| Crystal | Space group | Case | Theory | Remark | IP [eV] | experiment |
|---|---|---|---|---|---|---|
| GeSb2SeTe3 | R3m | sheet, 1 layer | rVV10 | doubtful | 4.8 | - |
| RbBSe3 | P21/c, No. 14 | (001) surface, 5.9 Å film | HSE06@PBE | - | 5.2 | - |
| WAlN2 | P3m1, No. 156 | (11-20) surface, 6.0 Å film | vdW-DF-C09 | - | 3.9 | - |
| YTaO4 | P21 | (100) surface, 10.2 Å film | PBE | - | 6.9 | - |
| InCl | Cmcm, No. 63 | (001) surface, 6.8 Å film | PBEsol | - | 5.2 | - |
| WSeTe | P63mc | sheet, 3 layers | rev-vdW-DF2 | doubtful | 5.5 | - |
| LaCuOSe | P4/nmm, No. 129 | (100) surface, 4.1 Å film | PBE | - | 4.0 | - |
| ordered Cd0.5Zn0.5Se | P3m1, No. 156 | (11-20) surface, 10.3 Å film | PBEsol+D3(BJ) | - | 5.7 | - |
| InGaAl2P4 | Cm, No. 8 | (010) surface, 5.9 Å film | PBEsol | - | 5.5 | - |
| orthorhombic MgGeN2 | Pna21, No. 33 | (100) surface, 5.5 Å film | PBEsol | - | 5.0 | - |
| phenacite-type Ge3N4 | - | (0001) surface, 6.2 Å film | HSE06@PBE | - | 7.0 | - |
| In4GaAs2Sb3 | Cm | (010) surface, 6.7 Å film | PBEsol | - | 4.7 | - |
| anatase TiO2 | I41/amd, No. 141 | (110) surface, 6.6 Å film | r2SCAN+rVV10 | - | 6.8 | TiO2 (anatase, I41/amd): ionisation energy = 7.3 eV (valence band maximum relative to vacuum) |
| GeBiSbTe4 | R3m | sheet, 2 layers | LAK | doubtful | 5.1 | - |
| cubic GaP | - | (110) surface, 7.7 Å film | revPBE | - | 5.2 | ionisation energy = 6.01 eV ((110) face) |
| wurtzite AlP | - | (11-20) surface, 11.7 Å film | PBE | - | 5.8 | - |
| ordered Ga0.8Al0.2As | I-4, No. 82 | (100) surface, 13.6 Å film | PBE | - | 4.5 | - |
| SrBiO2I | Cmcm, No. 63 | (100) surface, 8.8 Å film | PBE | - | 5.4 | - |
| Ge2BiSbTe5 | Cm, No. 8 | (010) surface, 6.1 Å film | HSE06 | - | 4.6 | - |
| ordered Cd0.5Hg0.5Te | - | (11-20) slab, about 9 Å thick ({110} on the underlying cubic axes), with Se for the outermost Te | PBEsol | - | 5.3 | - |
| Sb2S3 | R-3m, No. 166 | two-dimensional crystal, 2 layers | PBE+D3 | - | 5.8 | - |
| BiSb3Te3Se3 | - | two-dimensional crystal | HSE06 | - | 5.3 | - |
| WTiO4 | P2/c | (001) surface, 9.8 Å film | PBE | - | 5.2 | - |
| ZnGeN2 | P21/c, No. 14 | (010) surface, 15.9 Å film | PBEsol | - | 5.9 | - |
| alpha-SnO | P4/nmm | sheet, 2 layers | LDA | - | 4.7 | SnO (P4/nmm): ionisation energy = 4.65 eV (film, p-type, measured in air, photoelectron spectroscopy in air) |
| α-V2O5 | Pmmn | (010) surface, 11.6 Å film | PBE+U | - | 6.6 | - |
| Sc2O3 | P-3m1 | (0001) surface, 11.1 Å film | LDA | - | 7.4 | - |
| NaSnN | P63mc | (11-20) surface, 6.6 Å film | HSE06@PBE | - | 3.9 | - |
| ordered ZnSe0.5Te0.5 | P3m1, No. 156 | (11-20) surface, 6.2 Å film | PBE | - | 5.6 | - |
| SnPtS4 | C2/m | sheet, 2 layers | LDA | - | 6.2 | - |
| GaAlAsSb | Cm | (010) surface, 8.4 Å film | HSE06@PBE | - | 5.2 | - |
| CrSBr | Pmmn, No. 59 | two-dimensional crystal, 2 layers | rev-vdW-DF2 | - | 5.9 | - |